First-principles data

Formula  Symmetry  System  lab value  Theory  Remark  Result
cubic WO3  -  neutral O vacancy (V_O), 32-atom cell  -  DFT (LDA)  doubtful: the moment doesn't fit the electron count, so bands are partly filled on this k-mesh  total magnetization of the cell 0.504 μB; largest local magnetic moment (spin contribution) 0.090 μB
Hf2MoWO10  Pm  -  -  DFT-PBEsol  -  G_VRH 13.10 GPa; Hill-averaged Young's modulus 32.26 GPa; max. Γ phonon freq. (computed cell) 1013 cm^-1; Poisson's ratio from the Hill-averaged bulk and shear moduli 0.232; longitudinal wave velocity of the polycrystalline aggregate 2.621 km/s; aggregate shear-wave velocity VS 1.549 km/s
(0001) ilmenite-type ZnTiO3 surface  R-3  18.4 Å film  -  DFT-PBEsol  -  mean distance to the closest neighbouring atom 1.897 angstrom; distance between the top and bottom atomic planes of the slab 16.46 angstrom; minimum interatomic distance 1.857 angstrom
(1 1 0) Au2CuSn surface  P4mm  7.5 Å film  -  DFT-PBEsol  -  average DOS within approximately ±0.2 eV of the Fermi level 0.364 states/eV per atom
Ag2S  Cmcm  (100) surface, 7.0 Å film  -  DFT-r2SCAN  -  ionization potential (IP) 5.09 eV
Hg4Te3S  P-43m  -  -  Stillinger-Weber (force field)  -  cell volume per atom 31.3 Å³ per atom
AlIn5P3As3  Cm  -  -  DFT-r2SCAN  -  calculated energy band gap 0.76 eV
Sn4GeC3  P-43m  Ga on the Sn site (Ga_Sn), 25% Ga  -  DFT-PBEsol  -  calculated ε(lowest unoccupied) − ε(highest occupied) 0.000 eV
CsCl-type RuAl  -  Pt on the Ru site (Pt_Ru), 1 in 16  -  DFT-PBE  doubtful  average DOS within approximately ±0.4 eV of the Fermi level 0.688 states/eV per atom
MnNbAs2  P-3m1  (11-20) surface, 3.4 Å film  -  DFT-PBEsol  -  net magnetization 0.92 μB per atom
ZrMo2  I41/amd  under -0.8% of biaxial strain in the (001) plane  -  DFT-PBEsol  -  average DOS within approximately ±0.4 eV of the Fermi level 0.623 states/eV per atom
YCu  Pm-3m  neutral Cu vacancy (V_Cu), 32-atom cell  -  DFT-r2SCAN  -  average outward displacement of the defect's nearest neighbors -0.006 angstrom; max. displacement of host atoms 0.021 angstrom
ordered Sn0.2Ge0.1Si0.7  Cm  neutral Ge-on-Sn antisite defect (Ge_Sn) (next to 1 Ge and 3 Si), 30-atom cell  -  DFT-r2SCAN  -  average DOS within approximately ±0.4 eV of the Fermi level 0.056 states/eV per atom
tetragonal PbO  -  -  smallest direct gap = 2.84 eV (300 K, optical absorption)  DFT-PBEsol  -  calculated smallest direct gap 2.088 eV
(0001) Ag surface  R-3m  21.8 Å film  Ag (Fm-3m): mean surface energy = 1.14 J/m² (crystal-vapor)  PET-OMat-S (machine-learned potential)  -  surface energy σ 0.69 J m-2
Pt2Al3  P-3m1  -  -  PET-OMAD-S (machine-learned potential)  -  cell volume per atom 15.9 Å³ per atom
SnCu  -  (10-10) film, about 11 Å thick, with Ti for the outermost Sn  -  RPBE  -  WF 4.39 eV
β-NaFeO2-type MgSiN2  -  -  a = 5.282, b = 6.459, c = 4.986 Å (293 K, powder XRD, on the paper's own axes)  DFT-PBE  -  unit-cell edge length a 5.309 angstrom; b lattice parameter 6.495 angstrom; c lattice constant 5.027 angstrom
W2Si3Ge  Amm2  -  -  PET-MAD-S 1.6 (machine-learned potential)  -  bulk modulus 193 GPa
TiMg  Pm-3m  (110) surface, 7.1 Å film  -  PET-OMat-S (machine-learned potential)  -  surface energy σ 1.32 J m-2
FePb2TaO6  Fm-3m  -  -  DFT-PBEsol  -  calculated ε(lowest unoccupied) − ε(highest occupied) 0.048 eV
(11-20) ordered HgS0.5Te0.5 surface  R3m  8.8 Å film  -  DFT-r2SCAN  -  surface energy σ 0.09 J m-2
Hg3AsSe4I  P63mc  Sb on the Se site (Sb_Se) (next to 1 As and 2 Hg), 1 in 16  -  PBE+D3(BJ)  -  unit-cell edge length a 7.769 angstrom; c lattice constant 9.823 angstrom; average distance from the impurity site to the 3 nearest atoms 2.755 angstrom; per-atom volume change ΔV/V0 0.323 %
GeSi2O6  C2  neutral Ge vacancy (V_Ge), 36-atom cell  -  DFT-PBEsol  -  total magnetization of the cell 4 μB
(1 1 0) BaSrF2Cl2 surface  Imma  4.3 Å film  -  HSE06@PBE  -  EA 1.70 eV
1T-Nb2CS2  P-3m1  two-dimensional (2D) nanosheet, 2 layers  -  DFT (LDA)  -  average DOS within approximately ±0.2 eV of the Fermi level 0.259 states/eV per atom
W4GaS8  F-43m  (001) surface, 4.9 Å film  -  DFT-PBE  -  mean distance to the closest neighbouring atom 2.345 angstrom; distance between the top and bottom atomic planes of the slab 2.963 angstrom; minimum interatomic distance 2.335 angstrom
(0001) β-Sn3N4 surface  -  8.6 Å film  bulk Sn3N4 (γ, spinel, Fd-3m): band gap = 1.55 eV  DFT-PBE  doubtful: the gap is so narrow that the bands may be crossed or inverted  calculated energy band gap 0.04 eV
CoAgCu2  Pmm2  -  -  DFT-PBEsol  -  unit-cell edge length a 2.585 angstrom; b lattice parameter 4.272 angstrom; c lattice constant 4.548 angstrom
(0 1 0) Sn2Ge2C surface  Cm  7.9 Å film  -  PBEsol+D3(BJ)  -  ionization potential (IP) 4.32 eV
SnGe3Se2Te2  Pm  neutral Li at an interstitial site (Li_i), 32-atom cell  -  rVV10  -  max. displacement of host atoms 0.666 angstrom
MgGeO3 ilmenite  -  -  MgGeO3 (Pbca): optical gap = 5.68 eV (polycrystal, 295 K, diffuse reflectance)  DFT (LDA)  -  calculated smallest direct gap 3.624 eV